| crystal | space group | system | lab value | method | remark | volume per atom [Å³ per atom] |
|---|---|---|---|---|---|---|
| GaInN2 | P3m1 | - | - | PBE+D3(BJ) | - | 13.8 |
| GeSi3O8 | P-4 | - | - | PET-MAD-S 1.6 (machine-learned potential) | - | 15.1 |
| rock salt LaS | - | - | volume = 25.08 Å³/atom (diffraction) | r2SCAN | - | 25.4 |
| InLu12Ni6 | Im-3 | - | - | PBE | - | 22.3 |
| O4TiW | I-4m2 | - | - | rev-vdW-DF2 | - | 11.0 |
| tetradymite-type Sb2SeTe2 | - | - | volume = 30.32 Å³/atom (302 K, diffraction) | SevenNet-0+D3(BJ) (machine-learned potential) | - | 29.8 |
| CdO2Sn | P4mm | - | - | PBE+D3(BJ) | - | 17.0 |
| TaNbC2 | Imm2 | - | - | PET-MAD-S 1.6 (machine-learned potential) | - | 11.6 |
| CNTi2 | P4/mmm | under 4 GPa | - | PBEsol | - | 9.5 |
| FeMnO6Ti2 | R3 | - | - | PBEsol | not the ground state | 10.3 |
| Se | P3_121 | - | volume = 27.10 Å³/atom (diffraction) | LDA | - | 23.0 |
| Cl4P4W6Y | P-1 | uniaxially strained by -0.8% along [010] | - | PBE | - | 18.7 |
| Ge2NiRu | P4/mmm | +1.5% equibiaxial strain in (001) | - | PBE | - | 13.7 |
| cubic perovskite BiGaO3 | - | - | - | PBEsol | - | 11.4 |
| trigonal Te | P3221 | - | volume = 33.94 Å³/atom (diffraction) | LDA | - | 31.7 |
| Sn2GeSiO8 | Pm | +0.5% biaxial strain in the (001) plane | - | PBE+D3(BJ) | - | 10.7 |